## intermetallic TiNbMo2 (space group Imm2)
PET-OMat-S (machine-learned potential) results
average volume per atom: 16 Å3/atom

## barium titanium oxide (BaTi2O5) (space group C2)
GGA-PBEsol results
unit-cell parameter a: 16.84 Å
unit-cell parameter b: 3.910 Å
cell length c: 9.422 Å
mass density: 5.160 g/cm³
mean nearest-neighbor separation: 1.948 Å
lattice angle β of the conventional cell: 103.0 degrees
experiment: a = 16.909, b = 3.937, c = 9.419 Å (single crystal, on the paper's own axes), density = 5.2 g/cm³ (monoclinic, single crystal)

## Ca2TiGeN4 (space group I-4)
GGA-PBE results
CBM effective mass: 0.91 m₀

## Co4SiGe3 (space group Pm)
r²SCAN results
mean density of states in a window of roughly ±0.2 eV centred on EF: 0.698 states/eV per atom

## Ni (space group Fm-3m)
GGA-PBE results
mean density of states in a window of roughly ±0.2 eV centred on EF: 1.696 states/eV per atom
mean Fermi velocity ⟨vF⟩: 2.758 10⁵ m/s
spin polarization ratio near the Fermi energy: -79.48 %
shear modulus (VRH average): 93.12 GPa
VRH-averaged elastic modulus E: 241.3 GPa
second-order elastic constant C11: 273.7 GPa
experiment: shear modulus = 79 GPa (fcc, polycrystal), Young's modulus = 199.5 GPa (293 K, unmagnetised, soft), C11 = 250 GPa (rounded values)

## intermetallic Fe6PtPd (space group P4/mmm), +3.6% shear strain between [100] and [001]
GGA-PBEsol results
mean nearest-neighbor separation: 2.550 Å
smallest first-neighbour distance of platinum: 2.553 Å
maximum first-shell Pt–neighbour separation r_max: 2.646 Å

## ordered Hf0.75Ti0.25O2 (space group Pmm2)
r2SCAN+D3(BJ) results
average volume per atom: 11 Å3/atom

## hafnium zirconium titanium nitride (HfZr6TiN8) (space group P2/m)
LDA results
mean density of states in a window of roughly ±0.4 eV centred on EF: 0.341 states/eV per atom

## intermetallic RhCu (space group Pm-3m)
GGA-PBEsol results
remark: doubtful: differences from other cells or methods may come from unequal k-meshes, smearings or other settings
mean density of states in a window of roughly ±0.2 eV centred on EF: 1.844 states/eV per atom
mean Fermi velocity ⟨vF⟩: 2.666 10⁵ m/s
spin polarization ratio near the Fermi energy: -10.19 %
largest single-site spin moment (m_max): 0.389 μ_B

## niobium nitride (NbN) (space group I4_1md), -2.25% biaxial strain in the (001) plane
r²SCAN results
remark: without LO-TO splitting
highest Γ-point phonon frequency: 599 1/cm

## Cr3Si (space group Pm-3n), -1% biaxial strain in the (110) plane
SCAN results
mean density of states in a window of roughly ±0.2 eV centred on EF: 0.634 states/eV per atom

## calcium cobalt chromium oxide (CaCoCrO4) (space group Pnma)
r²SCAN results
net spin moment: 0.0 Bohr magnetons per atom

## rutile GeO2
GGA-PBEsol results
computed VBM–CBM gap: 1.6 eV
experiment: band gap = 4.68 eV (rutile)

## 27R-SiC (space group R3m)
GGA-PBEsol results
computed VBM–CBM gap: 1.9 eV
experiment: SiC (4H, P63mc): band gap = 3.26 eV (300 K)

## scandium aluminum indium oxide (ScAl2InO6) (space group R3)
r2SCAN0 results
computed VBM–CBM gap: 6.2 eV

## PtS2 (space group P63mc)
PBE+D3(BJ) results
second-order elastic constant C33: 43.68 GPa
second-order elastic constant C44: 18.70 GPa

## strontium iridium oxide (Sr2Ir2O5) (space group P4/mmm)
GGA-PBEsol results
average volume per atom: 13 Å3/atom

## scandium aluminum gallium nitride (ScAlGa2N4) (space group R3m), +0.8% biaxial strain in the (0001) plane
PET-MAD-S 1.6 (machine-learned potential) results
average volume per atom: 10 Å3/atom

## AlGa3N2Sb2 (space group Cm), at 1.5 GPa
SevenNet-l3i5 (machine-learned potential) results
average volume per atom: 17 Å3/atom

## HfPdGe2Si2 (space group C2), at 5 GPa
GGA-PBEsol results
mean density of states in a window of roughly ±0.2 eV centred on EF: 0.503 states/eV per atom

## Au2PdSn3 (space group R-3c)
GGA-PBEsol results
lowest zone-centre optic mode frequency (negative when imaginary): 42.17 1/cm

## hafnium tantalum nitride (HfTaN2) (space group P4/nmm)
r²SCAN results
formation energy: -1.4 eV per atom

## Sr3Hf2SnO9 (space group P4/mmm)
MACE-MPA-0 (machine-learned potential) results
average volume per atom: 14 Å3/atom

## WMoS3Se (space group P3m1), +2% biaxial strain in the (0001) plane
rev-vdW-DF2 results
average volume per atom: 19 Å3/atom

## scandium niobium oxide (ScNbO4) (space group P-4m2)
GGA-PBEsol results
lowest zone-centre optic mode frequency (negative when imaginary): -139.8 1/cm

## In6As5N (space group P31m), +2.4% biaxial strain in the (0001) plane
GGA-PBEsol results
average volume per atom: 26 Å3/atom

## intermetallic La2CoIn5Ga5 (space group I-4m2)
r²SCAN results
average volume per atom: 23 Å3/atom

## PdRuFe4 (space group Cmme), -1.2% biaxial strain in the (001) plane
GGA-PBE results
unit-cell parameter a: 2.876 Å
unit-cell parameter b: 4.242 Å
cell length c: 25.16 Å
mass density: 9.324 g/cm³
mean nearest-neighbor separation: 2.476 Å
smallest first-neighbour distance of palladium: 2.563 Å

## PtNi5Ge2Si4 (space group Pm), +3% biaxial strain in the (010) plane, other dimensions held
GGA-PBEsol results
mean density of states in a window of roughly ±0.4 eV centred on EF: 0.311 states/eV per atom
average in-plane normal stress (+ tensile, − compressive): 10.14 GPa

## intermetallic Li2PbIn (space group Pmmm), P4/mmm order with 33% unlike pairs
GGA-PBE results
mean density of states in a window of roughly ±0.4 eV centred on EF: 0.346 states/eV per atom
energy relative to the P4/mmm ordering with 67% unlike pairs: -1.712 meV/atom

## GaS (space group R-3m)
PET-MAD-S 1.6+D3(BJ) (machine-learned potential) results
lowest zone-centre optic mode frequency (negative when imaginary): 75.85 1/cm

## cubic LaCoO3 (space group Pm-3m), at 3 GPa
LDA results
net spin moment: 0.3 Bohr magnetons per atom
experiment: LaCoO3 (phase not stated): saturation moment per atom = 0.12 μB (10 K, tensile-strained epitaxial film on LSAT(110), magnetization curve)